DFT results

[DFT-r2SCAN] Nb3IrPdIn3 in P-6: formation enthalpy = -0.3 eV/atom
[PBEsol+DMFT] CoFe3Si4 in R3, no. 146, +3.6% biaxial strain in the (0001) plane: largest persistent d-electron local moment in the paramagnet = 0.496 μB, maximum instantaneous local moment of a d shell = 1.688 μB, quasiparticle mass enhancement factor m*/mb = 1.659
[DFT-PBEsol] Cs2PdH6 in Fm-3m: volume = 19 A^3/atom
[DFT-r2SCAN] Ga2MgSe3Te in P1, no. 1, P1 order with 42% unlike pairs: formation enthalpy = -0.8 eV/atom
[DFT (LDA)] Au2Li in Fd-3m, no. 227: D(E) averaged from about 0.2 eV below to about 0.2 eV above EF = 0.255 states/eV per atom
[LAK] Sn3Pd4Hf in R-3m, no. 166: formation enthalpy = -0.4 eV/atom
[DFT-PBEsol] ScYLa2O6 in P21/c, no. 14, +0.8% biaxial strain in the (001) plane: volume = 14 A^3/atom
[MACE-MPA-0 (machine-learned potential)] ZnAl2O4 (zinc aluminate) in P-42m, no. 111, on the lattice of CdAl2O4: bulk modulus B = 72 GPa; vs measured: ZnAl2O4 (normal spinel, Fd-3m): bulk modulus = 201.7 GPa (high-pressure powder X-ray diffraction)